DFT results

Experimentally, LiCl (Fm-3m) has a formation enthalpy of -409 kJ/mol (298 K, thermochemical tables). When rock-salt LiCl (Fm-3m) is calculated with hybrid DFT (HSE06), the E_f is -1.95 eV per atom. When NbRh6Si4 (P-6m2) is calculated with DFT (r2SCAN), the volume is 13.9 Å³ per atom. When BaIn2O4 (Fd-3m) is calculated with DFT-PBEsol, the ν of the most intense IR absorption is 318 cm-1, the IR intensity of the strongest mode is 3396 km/mol per formula unit, the total IR intensity per unit volume is 39.06 km/mol per Å³, the fraction of the total IR intensity in the strongest line is 78 % and the ω_max(Γ) without LO-TO splitting is 579 cm-1. We ran DFT (r2SCAN) on calciotantite (CaTa4O11) and found that its optical permittivity ε_opt is 4.74, its minimum optical phonon frequency at q = 0 is 63 cm-1, its highest phonon frequency at Γ with the non-analytical term correction is 908 cm-1 and its average polar-mode frequency ⟨ω⟩ is 167 cm-1. We ran DFT (r2SCAN) on K2PdI4 (P4/mmm) and found that its E_f is -1.08 eV per atom. We ran r2SCAN+rVV10 on Hg4TaCl6 (C2/m) and found that its volume is 24.8 Å³ per atom. When SiS2-type BeCl2 is calculated with r2SCAN+D3, the magnetic moment per atom is 0.00 Bohr magnetons per atom. We ran hybrid DFT (HSE06) on Cs3AgAuI5 (Pnma) and found that its computed band gap is 3.58 eV. Measurements on BaGe2P2 (P42mc) find a density of 4.6 g/cm³ (single crystal, measured density). When BaGe2P2 (P42mc) is calculated with DFT (r2SCAN), the theoretical density is 4.57 g cm⁻³, the energy relative to competing phases is -21 meV per atom and the cohesion energy is 3.94 eV per atom. We ran phonons alone in r2SCAN, at 300 K on LaZn2P2 (P-3m1) and found that its electron λ_mfp (300 K, r2SCAN) is 3.7 nm. We ran r2SCAN+D4 on NbO2I2 (P-1) and found that its computed smallest direct band-gap energy E_g,dir is 0.47 eV. We ran DFT (r2SCAN) on Cs2Li3MgAs2 (P3m1) and found that its E_f is -0.61 eV per atom. We ran a learned potential, at 300 K with vibrations, on a structure that the potential relaxed and DFT didn't on K3AgMg4F12 (Im-3m) and found that its vibrationally corrected equilibrium volume at room temperature (machine learning interatomic potential) is 12.54 Å³ per atom. When ThCo2B2N (I4/mmm) is calculated with DFT (r2SCAN), the computed band gap is 0.00 eV. We ran r2SCAN+rVV10 on K5Ti3O6F5 (P21/m) and found that its minimum optical phonon frequency at q = 0 is 37 cm-1 and its highest phonon frequency at Γ with the non-analytical term correction is 911 cm-1. When RhIrP (P42/mmc) is calculated with DFT (r2SCAN), the magnetic moment per atom is 0.00 Bohr magnetons per atom. We ran DD-r2SCANH with spin-orbit coupling on SnP2Se6 (Fdd2) and found that its difference between the lowest direct and fundamental band gaps (E_dir − E_g) in DD-r2SCANH is 0.06 eV. In experiments on Au2S (Pn-3m), the density is 11 g/cm³ (cubic, 298 K). We ran r2SCAN+rVV10 on Au2S (Pn-3m) and found that its theoretical density is 9.78 g cm⁻³ and its cohesion energy is 3.60 eV per atom. When LuYS3 (Cmcm) is calculated with an independent-particle absorption spectrum (r2SCAN, shifted to HSE06's gap), the high-frequency dielectric constant ε_∞ in the independent-particle approximation is 6.52, the IPA birefringence Δn(0) in the static limit is 0.088, the static refractive index in the independent-particle approximation is 2.55, the polarization-dependent absorption edge shift is 0.23 eV and the computed offset of the absorption edge above E_g is 1.10 eV. When AcRuGe (P4/nmm) is calculated with DFT (r2SCAN), the volume is 24.1 Å³ per atom. When CaSi2H4I2 (C2/m) is calculated with DFT (r2SCAN), the CBM effective mass is 0.38 m0. When HP-Bi2O3 is calculated with r2SCAN+rVV10, the magnetic moment per atom is 0.00 Bohr magnetons per atom. We ran r2SCAN+rVV10 with independent particles and HSE06's gap on YOBr3 (Cmc21) and found that its high-frequency dielectric constant ε_∞ in the independent-particle approximation is 4.29, its polarization-dependent absorption edge shift is 1.34 eV, its maximum theoretical power conversion efficiency (PCE) of a solar absorber layer 500 nm thick is 2.5 % and its α at λ = 589 nm is 0.00 per μm. We ran DFT (r2SCAN) on NaMn2SbS (P4mm) and found that its volume is 25.1 Å³ per atom. Experimentally, CdI2 (P63mc) has a smallest direct gap of 3.8 eV (at an unstated temperature, by optical reflectivity, on a single crystal). We ran hybrid DFT (HSE06) on 2H-CdI2 (P-3m1) and found that its computed smallest direct band-gap energy E_g,dir is 3.63 eV. We ran r2SCAN+rVV10 on SrSnGeSe3S (Cc) and found that its magnetic moment per atom is 0.00 Bohr magnetons per atom. We ran r2SCAN+rVV10 on MoSn5Se2 (P-3m1) and found that its magnetic moment per atom is 0.00 Bohr magnetons per atom. When MoS4 (R-3) is calculated with r2SCAN, from the optical spectrum, the free-carrier plasma energy is 1.90 eV. When elpasolite Cs2NaLaCl6 (Fm-3m) is calculated with r2SCAN+rVV10, the volume is 32.3 Å³ per atom. As measured, CuGa2O4 (spinel, Fd-3m) has a density of 6.17 g/cm³ (X-ray density). When CuGa2O4 (Cmmm) is calculated with DFT (r2SCAN), the theoretical density is 6.46 g cm⁻³, the energy relative to competing phases is 371 meV per atom, the cohesion energy is 4.29 eV per atom and the DOS(E_F) is 0.09 per eV per atom. We ran hybrid DFT (HSE06) on SrPO3F (P21/c) and found that its computed band gap is 6.95 eV. We ran DFT (r2SCAN) on Li2TiWO6 (Pc) and found that its optical permittivity ε_opt is 5.00, its minimum optical phonon frequency at q = 0 is -100 cm-1 and its highest phonon frequency at Γ with the non-analytical term correction is 871 cm-1.